Simulation summary

KLaO2 [R-3m] by AM05 => volume per atom 18.4 Å3/atom; vs lab value: volume 18.49 Å³/atom (diffraction)
InSn [P4/mmm] by PBEsol+SOC => volume per atom 26.1 Å3/atom
BaSr2Tl3S3Cl3 [Cm], -1% isotropic strain within the (001) plane by PET-OMAD-S (machine-learned potential) => volume per atom 30.7 Å3/atom
HP3-silicon disulfide, +2.25% strain applied along the [110] axis by PET-OMat-S (machine-learned potential) => volume per atom 23.6 Å3/atom; vs lab value: unstrained SiS2 (I-42d): volume 21.34 Å³/atom (diffraction)
Ra2LaSbO6 [R-3], -1.5% strain applied along the [11-20] axis by r²SCAN (remark: doubtful) => volume per atom 16.6 Å3/atom
TiRh4 [I4/mmm] by MACE-MPA-0 (machine-learned potential) => volume per atom 14.4 Å3/atom
Ba3B2Ti3O12 [P-62m], -0.8% isotropic strain within the (0001) plane by r²SCAN => volume per atom 12.7 Å3/atom; vs lab value: unstrained Ba3B2Ti3O12 (P-62m): volume 13.03 Å³/atom (diffraction)
Ca3STe2 [I4/mmm] by SCAN+rVV10 => volume per atom 29.3 Å3/atom